DFT results

tetragonal Co$_{2}$Pt$_{8}$ZnCd (I4/mmm), at 5 GPa by MACE-MPA-0 (machine-learned potential) -> average volume per atom 15 Å³ per atom
In2CuAg (Pm) by DFT (PBEsol) -> average volume per atom 19 Å³ per atom
hexagonal BaCl$_{2}$ by DFT (PBEsol) -> enthalpy of formation -2.6 eV/atom [experiment: BaCl2 (Pnma): formation enthalpy = -197 kcal/mol (298 K)]
MgLaPd2Si (I-4m2), on the lattice of MgLaPd2Ga by r2SCAN meta-GGA -> density of states within about 0.2 eV of the Fermi energy 0.695 states/eV per atom, direction-averaged Drude plasma frequency 4.247 eV, intraband plasma energy for polarisation parallel to the basal plane 4.688 eV, ħω_p,c 3.188 eV, product of resistivity and electron mean free path, averaged over directions 12.82 10⁻¹⁶ Ω m², ρ$_{0λ}$ within the basal plane 10.58 10⁻¹⁶ Ω m²
RbIO3 (R3m) by evGW0@r2SCAN -> calculated E$_{g}$ 5.1 eV [experiment: optical gap = 4.0 eV (at an unstated temperature)]
CsRbI2 (P-6m2) by HSE06 hybrid DFT -> calculated E$_{g}$ 4.5 eV
GaAlP2 (R3m) by r2SCAN meta-GGA -> average volume per atom 20 Å³ per atom
YNi2Ge (R-3m) by BLYP -> density of states within about 0.2 eV of the Fermi energy 0.663 states/eV per atom, average Fermi velocity 4.870 10⁵ m/s